Tl2Ga2Se3Te [P3m1]; PBE+D3(BJ); heat of formation: -0.27 eV/atom
AlCuNiTi [P4mm, #99], biaxially strained by -1.2% in the (001) plane; PBE; avg. Fermi velocity vF: 3.733 10⁵ m/s; spin polarization near the Fermi level: 11.31 %; avg. in-plane stress (+ = tension): -1.427 GPa
Zr3Hf2O10 [I4/mmm, #139], biaxially strained by +2.4% in the (001) plane; PBEsol; a-axis length: 3.655 Å; lattice parameter c: 25.03 Å; mass per unit volume: 7.852 g cm⁻³; mean nearest-neighbour distance: 2.212 Å; shortest bond length from Zr to its first coordination sphere: 2.218 Å; longest Zr–X distance (X = first-shell neighbor): 2.220 Å
NbTaPdSe6 [Cm, #8], biaxially strained by -1.5% in the (001) plane; LDA; electronic DOS in a window of about ±0.2 eV centered on the Fermi energy: 0.186 states/eV per atom
AlInPSb [Pmm2, #25]; PET-OMAD-S (machine-learned potential); bulk modulus B: 58 GPa
Ti2ZrBa3O9 [Amm2, #38], biaxially strained by +1% in the (001) plane; PBEsol; calculated minimum direct energy gap: 2.232 eV
GeSi9C2 [Cm, #8], +3% biaxial strain in (010), no Poisson relaxation; AM05; electronic DOS in a window of about ±0.4 eV centered on the Fermi energy: 0.124 states/eV per atom
2H-Ge, +3.6% biaxial strain in (10-10), no Poisson relaxation; r2SCAN (remark: without LO-TO splitting); highest optical phonon frequency at Γ: 278 cm^-1; vs observed: unstrained Ge (4-layer polytype, P63/mmc): highest zone-centre phonon 299 cm⁻¹ (powder, Raman)
Ba2Sb2O5 [P21/c]; PBE; mass per unit volume: 5.970 g cm⁻³; mean nearest-neighbour distance: 2.147 Å; a-axis length: 7.318 Å; b lattice parameter: 7.594 Å; lattice parameter c: 6.022 Å; lattice parameter β (conventional cell): 96.02 degrees
V2Ti [Fd-3m, #227]; optB88-vdW; calculated E_gap: 0.00 eV
α-quartz GeO2; PBE; mass per unit volume: 4.047 g cm⁻³; mean nearest-neighbour distance: 1.765 Å; a-axis length: 5.080 Å; lattice parameter c: 5.762 Å; mean distance between the germanium site and the 4 closest atoms: 1.768 Å; vs observed: density 4.228 g/cm³ (α-quartz type, 298 K), a = 4.987, c = 5.652 Å (alpha-quartz type, 300 K, diffraction)
GeSi3O8 [P2/m, #10], +2% biaxial strain in (001), no Poisson relaxation; PBE; electron effective mass: 0.38 mₑ
Ga5P2As2Sb [R3m, #160]; PET-OMAD-S (machine-learned potential); isotropic shear modulus μ (Hill approximation): 35.92 GPa; polycrystalline Young's modulus (Hill): 90.97 GPa; c11: 117.6 GPa; c12: 40.90 GPa; c13: 33.88 GPa; c33: 131.7 GPa
LiCd3 [Pm-3m]; r2SCAN; bulk modulus B: 46 GPa
GaInN2 [Cm, #8], biaxially strained by -0.75% in the (010) plane; PBEsol; average volume per atom: 13.2 A^3/atom
Rh2CaO4 [Fd-3m, #227], ε = +4.5% along [111], all other strain components zero; HSE06@PBE; calculated minimum direct energy gap: 2.849 eV
NbTaN2 [P-3m1], on the lattice of HfTaN2; PBE; lowest zone-center optical phonon frequency (negative if imaginary): 155.1 cm^-1
MnCdTe2 [Cm, #8], applied [100]–[010] shear of +0.75%; PBEsol (remark: doubtful: the k-points may have missed a band edge, or a crossing of bands); direction-averaged hole mass mh (harmonic mean): 0.396 mₑ
Pd2LaGe2 [I4/mmm, #139], pressure: 8 GPa; LDA; electronic DOS in a window of about ±0.2 eV centered on the Fermi energy: 0.530 states/eV per atom
cubic ScB12, biaxially strained by -0.75% in the (110) plane; PBEsol; elastic strain energy: 1.897 meV atom⁻¹; avg. in-plane stress (+ = tension): -4.335 GPa
TiGeO4 [Pnc2, #30], using the SnGeO4 cell parameters; PBE (remark: without LO-TO splitting); highest optical phonon frequency at Γ: 675 cm^-1
V3TaC4 [P-6m2, #187]; revPBE (remark: doubtful); electronic DOS in a window of about ±0.2 eV centered on the Fermi energy: 0.650 states/eV per atom
Ni6PtFe [Pmm2, #25], biaxially strained by +1% in the (001) plane; PBEsol; magnetization M: 0.86 Bohr magnetons per atom
SnGeS2 [Cmc21, #36]; rev-vdW-DF2; mass per unit volume: 4.563 g cm⁻³; mean nearest-neighbour distance: 2.485 Å; a-axis length: 5.656 Å; b lattice parameter: 5.749 Å; lattice parameter c: 11.43 Å; first-shell ⟨d⟩ at the S site: 2.513 Å
SnZrHf2O8 [I-42m, #121]; r2SCAN; heat of formation: -3.32 eV/atom
MoCr2CN2 [Amm2, #38]; PBE; average volume per atom: 8.9 A^3/atom
ScInSi2O7 [C2, #5]; PBEsol; mass per unit volume: 4.219 g cm⁻³; mean nearest-neighbour distance: 1.716 Å; a-axis length: 6.564 Å; b lattice parameter: 8.566 Å; lattice parameter c: 4.706 Å; lattice parameter β (conventional cell): 102.7 degrees
Sn2Si2SO7 [Cm, #8]; SevenNet-l3i5 (machine-learned potential); average volume per atom: 13.6 A^3/atom
Ga3Se2S, freestanding sheet, +1.5% equibiaxial in-plane strain; AM05; ionization energy: 5.78 eV
Hf3WO8 [Cmmm, #65]; MACE-MPA-0 (machine-learned potential); average volume per atom: 12.7 A^3/atom
GaAlIn2As4 [Pm, #6], uniaxial strain ∥ [100]: +1.5%; SevenNet-l3i5 (machine-learned potential); elastic strain energy: 1.276 meV atom⁻¹; axial stress under uniaxial loading (tensile positive): 1.038 GPa
Au5In3Se4 [C2/m, #12]; MACE-MPA-0 (machine-learned potential); isotropic shear modulus μ (Hill approximation): 5.21 GPa; polycrystalline Young's modulus (Hill): 14.61 GPa